DFT results

CoIrSe3 (space group P21/c) was studied in HSE06 hybrid DFT, where its theoretical VBM–CBM gap equals 0.7 eV.

Within HSE06 hybrid DFT, Sr3TiNb4O15 (space group Pc) is found to have a theoretical VBM–CBM gap of 3.6 eV.

Within HSE06 hybrid DFT, Zn2InSbO6 (space group R3, rhombohedral) is found to have a theoretical VBM–CBM gap of 3.1 eV.

Within HSE06 hybrid DFT, SnSb (space group P63/mmc, hexagonal) is found to have a theoretical VBM–CBM gap of 0.0 eV. When SnSb (alloy, R-3m) is measured, the band gap is 0 eV (metallic, no gap).

Al32O47 (space group C2, monoclinic) was studied in HSE06 hybrid DFT, where its theoretical VBM–CBM gap equals 5.3 eV.

Within r2SCAN+rVV10, Ga4AsN5 (space group Pm, monoclinic) (non-spin-polarized) is found to have a theoretical VBM–CBM gap of 2.2 eV.

Within r2SCAN meta-GGA, CuAl2-type Ta2Ni is found to have a theoretical VBM–CBM gap of 0.0 eV. When Ta2Ni (I4/mcm) is measured, the band gap is 0 eV (C16, a metal, no gap).

Within HSE06 hybrid DFT, pyrite-type CdO2 is found to have a theoretical VBM–CBM gap of 3.2 eV.